Computed values

| Compound | Space group | Case | Theory | Result | measured |
|---|---|---|---|---|---|
| cubic O3SrZr | - | at 5 GPa | LAK | electron effective mass m* 0.52 m0 | - |
| GaP | - | - | GFN1-xTB (tight binding) | polycrystalline shear wave velocity 3.266 km s⁻¹; Debye characteristic temperature from elastic data 382.6 K | transverse speed of sound = 3.75 km/s, Debye temperature = 460 K (zincblende, 0 K) |
| F6GdK3 | P21/c | - | PBE+U | length of lattice vector a 6.446 Å; b 6.689 Å; c lattice constant 11.17 Å; conventional unit cell angle β 124.3 degrees | a = 6.376, b = 6.592 Å (single crystal, single-crystal X-ray diffraction, on the paper's own axes) |
| GeO6Si2 | C2 | +2.4% uniaxial strain along [100] | DFT (LDA) | electron effective mass m* 0.60 m0 | - |
| IrNiSi2 | Pmn21 | - | PET-OMAD-S (machine-learned potential) | volume per atom 13.1 Å³ per atom | - |
| YCI | - | sheet | DFT-PBEsol | E_vac − EF 4.48 eV | - |
| Hf2O9RuSr3 | P4/mmm | on the lattice of Sr3Ti2RuO9 | DFT-PBEsol | density of states within about 0.4 eV of the Fermi energy 0.239 states/eV per atom; spin polarization ratio near the Fermi energy 0.87 %; highest spin moment of any atom 0.111 μB | - |
| wurtzite Si0.5Ge0.5 | P63mc | - | PET-MAD-S 1.6 (machine-learned potential) | formation energy per atom 0.03 eV per atom | - |